DFT results

compound; symmetry; case; theory; remark; result; measured
YNi2B2C; I4/mmm; -3% biaxial strain in the (001) plane; LDA; -; average volume per atom 10 Å³ per atom; -
TiNbCN; Pmm2, no. 25; -; MACE-MPA-0 (machine-learned potential); without LO-TO splitting; highest optical phonon frequency at Γ 531 cm⁻¹; -
stishovite (silicon dioxide); P42/mnm, no. 136; under an applied pressure of 4 GPa; HSE06@PBE; -; theoretical bandgap energy 7.8 eV; SiO2 (P42/mnm) at ambient pressure: optical gap = 8.75 eV (single crystal, 290 K, optical absorption threshold)
HfAu2Ga; Fm-3m, no. 225; -; PBEsol; -; "theoretical density 15.25 g cm⁻³; average nearest-neighbor distance 2.832 angstrom; lattice parameter a 6.540 angstrom; mean Ga-site bond distance (CN = 8) 2.832 angstrom"; -
zinc(II) selenide; -; +2.25% (001) biaxial strain; mBJ; -; hole conductivity effective mass (directional harmonic mean) 0.396 m_0; unstrained ZnSe (zincblende, F-43m): hole mass = 0.6 m_e
B2 LuAu; Pm-3m, no. 221; +3% (001) biaxial strain; PBEsol; -; "theoretical density 14.31 g cm⁻³; average nearest-neighbor distance 3.041 angstrom; minimum first-shell distance around Au 3.041 angstrom; longest Au–X distance (X = first-shell neighbor) 3.041 angstrom; relative change in the (001) interplanar spacing -3.329 %"; -
ordered In0.5Al0.5N; R3m, no. 160; -; PBE; -; formation enthalpy -0.5 eV per atom; -
coloradoite (mercuric telluride); -; -; optB88-vdW; -; average volume per atom 35 Å³ per atom; volume = 34.01 Å³/atom (diffraction)
HfZr2CN2; P3m1, no. 156; -; PBEsol; -; formation enthalpy -1.6 eV per atom; -
YAuSn; P63mc; -; r2SCAN; -; ρ_0λ along c 157.3 10⁻¹⁶ Ω m²; -
Ga2AlN3; P3m1; +2% biaxial strain in the (0001) plane; PBEsol; -; "lattice parameter a 3.215 angstrom; c lattice constant 7.656 angstrom; theoretical density 5.051 g cm⁻³; average nearest-neighbor distance 1.931 angstrom; minimum first-shell distance around Al 1.892 angstrom; longest Al–X distance (X = first-shell neighbor) 1.942 angstrom"; -
NiCu2Al; F-43m, no. 216; -; EAM (force field); -; average volume per atom 13 Å³ per atom; -
HfMoSi; P3m1, no. 156; -; r2SCAN; -; bulk elastic modulus 151 GPa; -
LuTiRu2; Fm-3m, no. 225; -; rSCAN; doubtful: it includes the strain energy of another functional's geometry; formation enthalpy -0.6 eV per atom; -
GaAl2SbAs2; I-4m2; -; PW91; -; CBM effective mass 0.07 m_0; -
Cu2O; Pn-3m; +1.5% uniaxial strain along [001], other dimensions held; rigid-ion Morse (force field); without LO-TO splitting; highest optical phonon frequency at Γ 680 cm⁻¹; unstrained Cu2O (cuprite, Pn-3m): highest zone-centre phonon = 605 cm⁻¹ (single crystal, infrared reflectance with Kramers-Kronig transformation)
fluorite-type AuGa2; -; fixed PtGa2 cell; r2SCAN; -; electron-phonon resistivity at 300 K 12 μΩ·cm; unstrained AuGa2 (Fm-3m): resistivity = 13 μΩ cm (295 K, quoted from Jan et al.)
InOF; R-3m; -; PBEsol; -; "G_H 45.10 GPa; E_VRH 123.7 GPa; elastic stiffness constant C11 237.8 GPa; elastic stiffness constant C12 123.5 GPa; elastic stiffness constant C13 137.3 GPa"; -
cubic perovskite lithium barium fluoride; -; uniaxial ε_[001] = +3%, ε_⊥ = 0; PBEsol; -; "strain energy E_s 3.658 meV atom⁻¹; uniaxial stress (tension positive) 3.803 GPa"; -
CaSi2Ge2; P-3m1, no. 164; -; PBEsol; -; electron-phonon resistivity at 300 K 20 μΩ·cm; -
Cr3Si-type V3Co; -; fixed V3Rh cell; PBEsol; -; lowest zone-centre optic mode frequency (negative when imaginary) 147.4 cm⁻¹; -
NbCu; I41/amd, no. 141; -; PBE; -; "DOS near E_F (about ±0.2 eV) 1.105 states/eV per atom; ⟨v_F⟩ 2.842 10⁵ m/s"; -
zinc telluride; -; -0.8% (001) biaxial strain; PBEsol; -; "G_H 24.19 GPa; E_VRH 63.09 GPa; strain energy E_s 1.129 meV atom⁻¹; Poisson's ratio ν_H in the Hill approximation 0.304; longitudinal wave speed c_L in a polycrystal 3.854 km/s"; "unstrained ZnTe (F-43m): shear modulus = 23 GPa (polycrystal, 298 K), Poisson's ratio = 0.3 (isotropic average of measured elastic constants), longitudinal speed of sound = 3.8 km/s (298 K); unstrained ZnTe (zincblende, F-43m): Young's modulus = 64 GPa (isotropic polycrystal average)"
ZrHf2C3; P-3m1, no. 164; -; PET-MAD-S 1.6 (machine-learned potential); -; formation enthalpy -1.1 eV per atom; -
cadmium telluride; -; -0.5% (110) biaxial strain; HSE06; -; theoretical smallest direct gap 1.325 eV; unstrained CdTe (F-43m): band gap = 1.44 eV
AlBAs2; P-4m2, no. 115; -; LDA; -; theoretical bandgap energy 0.6 eV; -
CsCl-type AgCd; -; under an applied pressure of 6 GPa; r2SCAN; -; "DOS near E_F (about ±0.2 eV) 0.234 states/eV per atom; ⟨v_F⟩ 15.36 10⁵ m/s; direction-averaged Drude plasma frequency 9.545 eV; orientationally averaged ρλ figure of merit 8.764 10⁻¹⁶ Ω m²"; -
rock-salt LaP; Fm-3m; at 4 GPa; PBE+rVV10L; -; average volume per atom 26 Å³ per atom; LaP (Fm-3m) at ambient pressure: volume = 27.34 Å³/atom (diffraction)
alpha-scandium; -; -1.5% uniaxial strain parallel to [0001]; PBEsol; -; theoretical bandgap energy 0.0 eV; unstrained Sc (P63/mmc): band gap = 0 eV (a metal, no gap)
RuGa; R-3m, no. 166; -; PBEsol; -; bulk elastic modulus 230 GPa; -
AlBN2; R3m, no. 160; +1.5% (0001) biaxial strain; PBEsol; -; "isotropic aggregate V_S 6.348 km/s; Debye characteristic temperature from elastic data 1034 K"; -
GeSiC2; P-4m2; -; PBE; -; average volume per atom 11 Å³ per atom; -